SSeZr, nanosheet; PBEsol; minimum optical phonon frequency ω_min at the Γ point (imaginary modes negative) 116.3 cm-1
Ni3Cu3Sn2 in Pmm2, +0.5% biaxial strain in the (001) plane; PBE; a 4.330 Å; unit cell dimension b 5.457 Å; c-axis lattice parameter 4.650 Å; density 9.132 g/cm³; nearest-neighbor distance averaged over all atoms 2.613 Å; minimum first-shell coordination distance d_min of Cu 2.552 Å
Hf2Nd2O7 in Fd-3m; PBE; highest spin moment of any atom 2.892 Bohr magnetons; vs experimental value: ordered moment = 0.62 μB (pyrochlore, powder, for Nd, 0.1 K, neutron diffraction)
CrBr3, sheet; PBE; a 6.436 Å; nearest-neighbor distance averaged over all atoms 2.519 Å; thickness between the outermost atoms 2.876 Å